crystal  space group  system  method  theoretical band gap [eV]  expt.
Pb2CdS2Se  P-3m1  -  DFT (PBEsol)  0.51  -
wurtzite-derived Zn2PN3  -  uniaxial [100] strain of +2%, laterally clamped  r2SCAN meta-GGA  3.01  unstrained Zn2PN3 (Cmc21): band gap 3.7 eV (powder, diffuse reflectance)
MgAuP  P4/nmm  -  TPSS  0.00  -
TiOsIrIn  F-43m  -  r2SCAN+rVV10  0.00  -
NiAs-type MgSe  P6_3/mmc  -  HSE06 hybrid DFT  3.35  MgSe (zincblende, F-43m): band gap 4.0 eV
β-Y2Si2O7  C2/m  -  HSE06 hybrid DFT  6.55  -
Li2HfBr6  R-3  -  HSE06 hybrid DFT  4.05  -
PbCdSe2  R-3m  -1% axial strain in the [0001] direction  GW (G₀W₀@r2SCAN)  0.96  -